SevenNet-l3i5 (machine-learned potential) gives Co2AlTi (P4/mmm) an average volume per atom of 12.2 A^3/atom. r²SCAN predicts that Ni5Ag4 (I4/mmm) has an average volume per atom of 13.6 A^3/atom. r2SCAN+D4 predicts that C6H2B2Cl2O4 (P-1) (at 2 GPa) has an average volume per atom of 11.4 A^3/atom. As measured, C6H2B2Cl2O4 (P-1) at ambient pressure has a volume of 13.04 Å³/atom (100 K, diffraction). GGA-PBEsol gives RhCaH6 (R-3m) an average volume per atom of 8.1 A^3/atom. MACE-MPA-0 (machine-learned potential) gives Ni2Ge (P4/nmm) an average volume per atom of 12.5 A^3/atom. r2SCAN+D3(BJ) predicts that C12H12Br4CuN2 (P-1) (at 8 GPa) has an average volume per atom of 9.5 A^3/atom. Measurements on C12H12Br4CuN2 (P-1) at ambient pressure find a volume of 12.62 Å³/atom (120 K, diffraction). SevenNet-l3i5 (machine-learned potential) predicts that NbTaPbO6 (P1) has an average volume per atom of 15.4 A^3/atom. r2SCAN+D3(BJ) gives Al2H2FBr3 (P3m1) an average volume per atom of 15.3 A^3/atom. PET-OMat-S (machine-learned potential) gives Al4CO4 (Cmc21) an average volume per atom of 12.7 A^3/atom. Experiment gives it a volume of 12.46 Å³/atom (diffraction). LDA gives Kr (Im-3m) an average volume per atom of 38.6 A^3/atom. GFN1-xTB (tight binding) predicts that ZrSe3 (P21/m) (remark: doubtful: it relaxed to a cell whose proportions differ from the given one's by over 8%) has an average volume per atom of 22.0 A^3/atom. Measurements on it find a volume of 23.74 Å³/atom (diffraction). PET-OMat-S (machine-learned potential) gives stannite-type ZnCu2GeTe4 an average volume per atom of 28.0 A^3/atom. GGA-PBEsol predicts that RhNiKCl6 (P312) has an average volume per atom of 24.9 A^3/atom. GGA-PBEsol predicts that AlSe2 (P1) (remark: doubtful: this method may have relaxed the cell to another structure than the given one) has an average volume per atom of 23.7 A^3/atom. GGA-PBEsol gives 3R-AlCuO2 (under uniaxial strain of +2% in the [1-100] direction) an average volume per atom of 10.1 A^3/atom. Measurements on unstrained AlCuO2 (R-3m) find a volume of 10.04 Å³/atom (diffraction). SevenNet-0 (machine-learned potential) predicts that Sr2Pd4ZnPb3 (P-4m2) has an average volume per atom of 24.5 A^3/atom. r²SCAN gives Ga6Co5Fe (Immm) an average volume per atom of 11.5 A^3/atom. PET-MAD-S 1.6 (machine-learned potential) predicts that PdBaP2 (Cmcm) has an average volume per atom of 21.4 A^3/atom. GGA-PBEsol gives InCu2Y2 (P4/mbm) an average volume per atom of 20.4 A^3/atom. r2SCAN-L predicts that HgMg7S6Se2 (P3m1) has an average volume per atom of 23.7 A^3/atom. LAK gives CoRb3H6 (Fm-3m) an average volume per atom of 15.6 A^3/atom. GGA-PBEsol predicts that W2TiHfC3 (Cm) has an average volume per atom of 11.8 A^3/atom. r2SCAN+D3(BJ) gives SnS2 (P-6m2) an average volume per atom of 25.5 A^3/atom. CHGNet 0.3.0 (machine-learned potential) gives Heusler Co2FeGe (ε_biax = +2% in the (001) plane) an average volume per atom of 11.7 A^3/atom. GGA-PBEsol gives stannite InMn2CuSe4 (under uniaxial strain of +1% in the [110] direction) an average volume per atom of 23.5 A^3/atom. r²SCAN gives HgAg2SiSe3Te (Cm) an average volume per atom of 27.1 A^3/atom. r2SCAN+rVV10 gives Ti4MoWSe2Te10 (Cm) (-3% uniaxial strain along [010]) an average volume per atom of 25.8 A^3/atom. GGA-PBEsol gives AlAu5 (P4/mmm) (ε_biax = +1.6% in the (001) plane) an average volume per atom of 17.0 A^3/atom. GGA-PBEsol predicts that B1 TlCl (ε_biax = +2% in the (110) plane) has an average volume per atom of 32.3 A^3/atom. As measured, unstrained TlCl (Pm-3m) has a volume of 29.68 Å³/atom (diffraction). SG4 gives ZrV4 (I4/m) an average volume per atom of 14.9 A^3/atom. r²SCAN gives AlAgNiTa (F-43m) an average volume per atom of 14.8 A^3/atom. HSE predicts that Ga4LaCa (F-43m) has an average volume per atom of 21.4 A^3/atom.